{"formula": "rock-salt sodium bromide", "sg": "Fm-3m", "xc": "CHGNet 0.3.0 (machine-learned potential)", "remark": "without LO-TO splitting", "highest Γ-point phonon frequency [1/cm]": 103, "expt.": "NaBr (Fm-3m): highest zone-centre phonon = 135 cm⁻¹ (film, far-infrared transmission)"}
{"formula": "CoPtPdNi intermetallic", "sg": "Pmmm", "xc": "PET-OMat-S (machine-learned potential)", "remark": "without LO-TO splitting", "highest Γ-point phonon frequency [1/cm]": 227}
{"formula": "Pd2Ni2GeSi3", "sg": "Pm", "xc": "SevenNet-0 (machine-learned potential)", "remark": "doubtful: it relaxed to a cell whose proportions differ from the given one's by over 8%; without LO-TO splitting", "highest Γ-point phonon frequency [1/cm]": 352}
{"formula": "MgCd2SeTe2", "sg": "P3m1", "xc": "revPBE+D3", "remark": "without LO-TO splitting", "highest Γ-point phonon frequency [1/cm]": 305}
{"formula": "HfSnO4", "sg": "Cmmm", "case": "at 5 GPa", "xc": "PBEsol", "remark": "without LO-TO splitting", "highest Γ-point phonon frequency [1/cm]": 790}
{"formula": "cubic calcium difluoride", "case": "+2% biaxial strain parallel to (001), zero out-of-plane strain", "xc": "WC", "remark": "without LO-TO splitting", "highest Γ-point phonon frequency [1/cm]": 329, "expt.": "unstrained CaF2 (fluorite, Fm-3m): highest zone-centre phonon = 323 cm⁻¹ (single crystal, 300 K, Raman spectroscopy)"}
{"formula": "hcp Ag", "sg": "P63/mmc", "xc": "GFN1-xTB (tight binding)", "remark": "without LO-TO splitting", "highest Γ-point phonon frequency [1/cm]": 163}
{"formula": "PbHgSTe", "sg": "P3m1", "xc": "r²SCAN", "remark": "without LO-TO splitting", "highest Γ-point phonon frequency [1/cm]": 186}
{"formula": "VS2", "case": "sheet", "xc": "PET-OMat-S (machine-learned potential)", "remark": "without LO-TO splitting", "highest Γ-point phonon frequency [1/cm]": 429}
{"formula": "rock-salt ZrN", "sg": "Fm-3m", "case": "at 7.5 GPa", "xc": "AM05", "remark": "without LO-TO splitting", "highest Γ-point phonon frequency [1/cm]": 527}
{"formula": "B2 AuZn", "xc": "RPBE", "remark": "without LO-TO splitting", "highest Γ-point phonon frequency [1/cm]": 121}
{"formula": "SnGeSi2S8", "sg": "P3", "xc": "MACE-MPA-0 (machine-learned potential)", "remark": "without LO-TO splitting", "highest Γ-point phonon frequency [1/cm]": 441}
{"formula": "BiAsSTe2", "sg": "R3m", "case": "on the lattice of BiSbSTe2", "xc": "PBE+D3(BJ)", "remark": "without LO-TO splitting", "highest Γ-point phonon frequency [1/cm]": 199}
{"formula": "Ca2CuAsO4", "sg": "P4/mmm", "xc": "MACE-MPA-0 (machine-learned potential)", "remark": "without LO-TO splitting", "highest Γ-point phonon frequency [1/cm]": 501}
{"formula": "Cs2InBiCl6", "sg": "P4/mmm", "xc": "MACE-MPA-0 (machine-learned potential)", "remark": "without LO-TO splitting", "highest Γ-point phonon frequency [1/cm]": 230}
{"formula": "NaAgTe (sodium silver telluride)", "sg": "P4/nmm", "xc": "r²SCAN", "remark": "without LO-TO splitting", "highest Γ-point phonon frequency [1/cm]": 142}